Computed values

* CuSiO3·H2O (R-3): GGA-PBEsol unit-cell parameter a 14.571 angstrom, c 7.732 angstrom; vs experiment: a = 14.61, c = 7.8 Å (dioptase (phenacite type))
* L12 YPt3 (Pm-3m): HSEsol unit-cell parameter a 4.049 angstrom; vs experiment: a = 4.075 Å (ordered Cu3Au type)
* inverse spinel CuFe2O4 (Imma): r²SCAN0 unit-cell parameter a 5.794 angstrom, lattice constant b 5.743 angstrom, c 8.741 angstrom
* KB6 (Pm-3m): r²SCAN unit-cell parameter a 4.211 angstrom; vs experiment: a = 4.232 Å (CaB6 type, 300 K, X-ray diffraction)
* Zn2P2S6 (C2/m): r²SCAN unit-cell parameter a 5.975 angstrom, lattice constant b 10.352 angstrom, c 7.023 angstrom, angle between the a and c axes 106.40 degrees; vs experiment: a = 5.98, b = 10.347, c = 6.806 Å (295 K, powder XRD, on the paper's own axes)
* C40 TaSi2: PBE+D3 unit-cell parameter a 4.747 angstrom, c 6.541 angstrom; vs experiment: a = 4.782, c = 6.569 Å (CrSi2 type, hexagonal)
* Th3N4 (R-3m): HSE unit-cell parameter a 3.859 angstrom, c 27.358 angstrom; vs experiment: a = 3.875, c = 27.39 Å (diffraction)
* RbAg2SbS4 (P3221): HSE unit-cell parameter a 6.708 angstrom, c 16.863 angstrom; vs experiment: a = 6.63, c = 16.7 Å (crystal structure determination)
* Al2W3O12 (Pbcn): vdW-DF2 unit-cell parameter a 12.852 angstrom, lattice constant b 9.256 angstrom, c 9.334 angstrom
* rhombohedral perovskite CsGeCl3: GGA-PBE unit-cell parameter a 7.751 angstrom, c 9.771 angstrom
* A15 V3Ir (Pm-3n): r²SCAN+D3 unit-cell parameter a 4.732 angstrom; vs experiment: a = 4.785 Å (Cr3Si type)
* Pr2Te4O11 (C2/c): PBE0 unit-cell parameter a 12.736 angstrom, lattice constant b 5.294 angstrom, c 16.562 angstrom, angle between the a and c axes 104.53 degrees
* YNiSi3 (Cmmm): r²SCAN+D4 unit-cell parameter a 3.910 angstrom, lattice constant b 20.887 angstrom, c 3.941 angstrom; vs experiment: a = 3.93, b = 21.021, c = 3.96 Å (single crystal, single-crystal X-ray diffraction, on the paper's own axes)
* B2 YAu: r²SCAN unit-cell parameter a 3.585 angstrom; vs experiment: a = 3.559 Å (diffraction)
* ZrSiS (P4/nmm): PBE0 unit-cell parameter a 3.544 angstrom, c 8.033 angstrom; vs experiment: a = 3.544, c = 8.055 Å (tetragonal layered, powder XRD)
* CsCdAuS2 (Cmme): optB88-vdW unit-cell parameter a 6.630 angstrom, lattice constant b 13.890 angstrom, c 6.173 angstrom; vs experiment: a = 6.583, b = 14.055, c = 6.037 Å (diffraction, on the paper's own axes)
* NaCl-type UN: vdW-DF2 unit-cell parameter a 5.028 angstrom; vs experiment: a = 4.88 Å (face-centred cubic)
* Ag7AsS6 (P213): revTPSS unit-cell parameter a 10.394 angstrom; vs experiment: a = 10.475 Å (diffraction)
* Tl (P63/mmc): rev-vdW-DF2 unit-cell parameter a 3.529 angstrom, c 5.575 angstrom; vs experiment: a = 3.45, c = 5.52 Å (hcp, phase stable below 230 C)
* NiPS3 (C2/m): r²SCAN unit-cell parameter a 5.830 angstrom, lattice constant b 10.098 angstrom, c 6.906 angstrom, angle between the a and c axes 106.72 degrees; vs experiment: a = 5.81 Å (on the paper's own axes)
* B11 TiAg (P4/nmm): vdW-DF3-opt2 unit-cell parameter a 2.892 angstrom, c 8.101 angstrom; vs experiment: a = 4.11 Å (tP4)
* GdFeO3 (Pnma): r²SCAN0 unit-cell parameter a 5.579 angstrom, lattice constant b 7.643 angstrom, c 5.329 angstrom; vs experiment: a = 5.346, b = 5.6, c = 7.662 Å (orthorhombic perovskite, 293 K, Pbnm setting, powder XRD, on the paper's own axes)
* 2-MnP4 (P-1): r²SCAN unit-cell parameter a 5.096 angstrom, lattice constant b 5.815 angstrom, c 5.845 angstrom, angle between the b and c axes 107.21 degrees, angle between the a and c axes 115.88 degrees, unit-cell parameter γ 93.74 degrees; vs experiment: a = 5.861, b = 5.104, c = 5.836 Å (diffraction, on the paper's own axes)
* chalcopyrite CuAlS2 (I-42d): GGA-PBE unit-cell parameter a 5.334 angstrom, c 10.558 angstrom; vs experiment: a = 5.323 Å
* Ba2YInSe5 (Cmc21): HSE unit-cell parameter a 4.272 angstrom, lattice constant b 18.994 angstrom, c 13.422 angstrom; vs experiment: a = 4.252, b = 18.74, c = 13.271 Å (153 K, diffraction, on the paper's own axes)
* ilmenite-type CoTiO3: HSE06+D3 (remark: D3 may have made this false) unit-cell parameter a 5.027 angstrom, c 13.757 angstrom; vs experiment: a = 5.066, c = 13.918 Å (ilmenite type, 298 K, X-ray diffraction)
* Pb3(B3O7)(NO3) (Pnma): r²SCAN+D3 unit-cell parameter a 10.305 angstrom, lattice constant b 7.935 angstrom, c 11.094 angstrom; vs experiment: a = 10.348, b = 7.891, c = 11.212 Å (293 K, diffraction, on the paper's own axes)
* B33 ZrPd: vdW-DF-cx unit-cell parameter a 3.324 angstrom, lattice constant b 10.308 angstrom, c 4.341 angstrom
* paraelectric CsH2PO4: PBE0 unit-cell parameter a 4.933 angstrom, lattice constant b 6.401 angstrom, c 8.052 angstrom, angle between the a and c axes 109.19 degrees; vs experiment: a = 7.907, b = 6.388, c = 4.888 Å (monoclinic, paraelectric room-temperature phase, 300 K, powder X-ray diffraction, on the paper's own axes)
* AgAsSe2 (R-3m): r²SCAN unit-cell parameter a 3.892 angstrom, c 19.619 angstrom; vs experiment: a = 3.915, c = 20.376 Å (diffraction)
* alpha-LiBO2: GGA-PBEsol unit-cell parameter a 5.806 angstrom, lattice constant b 4.363 angstrom, c 6.453 angstrom, angle between the a and c axes 114.14 degrees; vs experiment: a = 5.853, b = 4.346 Å (monoclinic, infinite BO2 chains, single crystal, P2_1/c setting, single-crystal XRD, on the paper's own axes)
* MnNi (P4/mmm): rev-vdW-DF2 unit-cell parameter a 2.526 angstrom, c 3.568 angstrom; vs experiment: a = 2.6, c = 3.55 Å (L1_0, small primitive tetragonal cell)